Computed values

| Compound | Space group | experimental value | Functional | Atomic volume [Å3/atom] |
|---|---|---|---|---|
| Ta8HfVB12 | C2/m | - | r²SCAN | 10.6 |
| GaBAl3N5 | Cm | - | MS-B86bl | 9.8 |
| CrMn2Ni | Fm-3m | - | PET-OMat-S (machine-learned potential) | 12.3 |
| Sc2Ni3Ge2 | Cm | - | BEEF-vdW | 15.2 |
| Co3Cu | Pmmn | - | r²SCAN | 10.9 |
| orthorhombic PtSi | Pnma | volume 14.95 Å³/atom (diffraction) | PET-OMat-S (machine-learned potential) | 15.3 |
| InGa2Al3Sb6 | R3 | - | GGA-PBEsol | 29.8 |
| Y4Al2O | I4/mmm | - | MACE-MPA-0 (machine-learned potential) | 24.2 |